Calculated properties

compound, symmetry, system, theory, result, observed
Na4CuAuAs2, Pmma, -, "r2SCAN+rVV10, averaged at 300 K", mean hole effective mass m_h* 0.15 m₀, -
NaSiBO4, I-4, -, HSE06, average volume per atom 10.8 A^3/atom, NaSiBO4 (P63): volume 10.25 Å³/atom (diffraction)
Cs2AgYCl6, Fm-3m, -, r2SCAN+rVV10, "frequency of the highest optical mode at q = 0 neglecting LO–TO splitting 305 1/cm; position of the strongest Raman peak between 120 and 400 cm⁻¹ 305 1/cm; scattering efficiency S of the strongest band at Raman shifts from 120 to 400 cm⁻¹ 69.9 10⁻⁹ per cm and steradian; total Raman dS/dΩ (non-LO modes, 120–400 cm⁻¹) 106.5 10⁻⁹ per cm and steradian; integrated intensity of the strongest Raman peak between 120 and 400 cm⁻¹ relative to the whole spectrum 66 %", -
CaMgAsI, P-3m1, "temperature: 300, carriers: holes, doping: 19", derived from HSE06+D3 and from r2SCAN's bands with HSE06+D3's correction to the gap (with spin-orbit coupling), computed electronic band gap E_g with SOC included 2.35 eV, -
Ta2Nb3, I4/mmm, -, r2SCAN, calculated density 11.80 g/cm³; signed distance to the hull of all other phases (positive above) 1 meV/atom; N(E_F) 1.35 per eV per atom, -
KNaTeO3, R3, -, HSE06, computed E_g^dir 5.53 eV, -
sodium dimolybdate, Cmce, -, r2SCAN+rVV10, computed E_g^dir 3.52 eV, -
KNaAu, Fmmm, -, r2SCAN, computed bandgap energy 0.00 eV, -